Calculated properties

[LDA] hexagonal close-packed Al, +0.8% uniaxial strain along [0001] (remark: doubtful: the k-mesh, or the interpolation on it, may be too coarse): volume per atom = 16.0 Å³/atom; vs lab value: unstrained Al (Fm-3m): volume = 16.41 Å³/atom (diffraction)
[r2SCAN] Pd2GeSe6 in C2/m, No. 12: theoretical energy band gap = 0.00 eV
[r2SCAN] Ba2Co2Rh2As3P in C2, No. 5, at 4.5 GPa: volume per atom = 19.1 Å³/atom
[PBEsol] Ni2C in P42/mnm, No. 136: volume per atom = 9.4 Å³/atom
[r2SCAN] MnPt9Au2 in P4/mmm, +0.75% biaxial strain in the (100) plane: theoretical energy band gap = 0.00 eV
[rev-vdW-DF2] TiSn2S3Se3 in R3, No. 146, -1% uniaxial strain along [11-20]: volume per atom = 23.7 Å³/atom
[r2SCAN] InF3 in R-3c, -2% biaxial strain in the (0001) plane: theoretical E_g (direct) = 5.059 eV; vs lab value: unstrained InF3 (R-3c): band gap = 8.2 eV
[MACE-MPA-0 (machine-learned potential)] In2CoNiBi2 in R3m, No. 160 (remark: without LO-TO splitting): highest optical phonon frequency at Γ = 155 cm^-1
[HSE03] VTa8 in I4/mmm, No. 139: density of states within about 0.2 eV of the Fermi energy = 1.208 states/eV per atom
[HSE06+D3(BJ)] C6H8Cl6Cu2N4 in P-1, No. 2, -2.4% biaxial strain in the (001) plane (remark: not the ground state): theoretical energy band gap = 2.50 eV
[vdW-DF-cx] RbFeF6 in R-3, No. 148, on the lattice of KFeF6: total magnetic moment per atom = 0.38 μ_B/atom
[SCAN+rVV10] Hf2Ni3Cu3 in R32, No. 155: density of states within about 0.2 eV of the Fermi energy = 0.428 states/eV per atom
[MACE-MPA-0 (machine-learned potential)] LaNiRuGe2 in I-4m2, No. 119: formation energy per atom = -0.66 eV atom⁻¹
[SevenNet-l3i5 (machine-learned potential)] Cr3NiN in P-4m2, No. 115 (remark: doubtful): formation energy per atom = -0.20 eV atom⁻¹
[LDA] Mn2IrNi3Ga2 in P-4m2: density of states within about 0.2 eV of the Fermi energy = 0.651 states/eV per atom, spin polarization ratio near the Fermi energy = 30.94 %, G_VRH = 78.22 GPa, Hill-averaged Young's modulus = 209.3 GPa, elastic stiffness constant C11 = 288.1 GPa, elastic stiffness constant C12 = 144.6 GPa
[LDA] ScIr2Al in Fm-3m, No. 225: Poisson's ratio (Hill) = 0.274, polycrystalline P-wave velocity = 5.413 km/s, polycrystalline shear wave velocity = 3.020 km/s, Debye temperature derived from elastic moduli = 411.6 K